{"formula": "In7AlP6Sb2", "sg": "Pm", "xc": "r2SCAN+D3(BJ)", "remark": "doubtful: it includes the strain energy of another functional's geometry", "formation energy [eV per atom]": -0.31}
{"formula": "TaW4CN4", "sg": "#187", "case": "(0001) biaxial strain, ε = +2%", "xc": "revPBE", "remark": "doubtful: the k-mesh, or the interpolation on it, may be too coarse", "density of states within about 0.2 eV of the Fermi level [states/eV per atom]": 0.407}
{"formula": "Ti2PdCu", "sg": "#25", "xc": "EAM (force field)", "shear modulus (Hill average) [GPa]": 30.20, "Young's modulus (Hill average) [GPa]": 83.63, "Poisson's ratio (Hill average)": 0.385, "longitudinal speed of sound in a polycrystal [km/s]": 4.810, "transverse speed of sound in a polycrystal [km/s]": 2.082, "elastic Debye temperature [K]": 278.9}
{"formula": "ZnIn2Te4", "sg": "I-4", "xc": "GGA-PBEsol", "volume [Å³ per atom]": 32.7}
{"formula": "Ba2TiPbO6", "sg": "#38", "case": "(001) biaxial strain, ε = -1.5%", "xc": "r²SCAN", "remark": "doubtful", "hole mass (harmonic mean over directions) [m_e]": 0.605}
{"formula": "CdI2-type titanium(IV) telluride", "case": "(0001) biaxial strain, ε = -1.6%", "xc": "rev-vdW-DF2", "volume [Å³ per atom]": 25.9, "lab value": "unstrained TiTe2 (P-3m1): volume 26.76 Å³/atom (diffraction)"}
{"formula": "ZnSiN2", "sg": "R3m", "xc": "PBE+D3(BJ)", "remark": "doubtful", "static dielectric constant": 10.8}
{"formula": "ordered Ge0.5Si2.5N4", "sg": "#6", "case": "-3% (010) biaxial strain, out-of-plane dimension fixed", "xc": "PET-OMAD-S (machine-learned potential)", "energy relative to the unstrained cell [meV/atom]": 35.01, "mean in-plane stress, positive in tension [GPa]": -18.14}